Computed values

tetragonal ZrOS in P4/nmm (-1.5% biaxial strain in the (001) plane) was studied in PET-OMat-S (machine-learned potential), where its volume equals 14 Å³ per atom. When unstrained ZrOS (P213) is measured, the volume is 15.40 Å³/atom (diffraction).
Within revPBE, ZrWSn2Se4S4 in C2/m is found to have a volume of 27 Å³ per atom.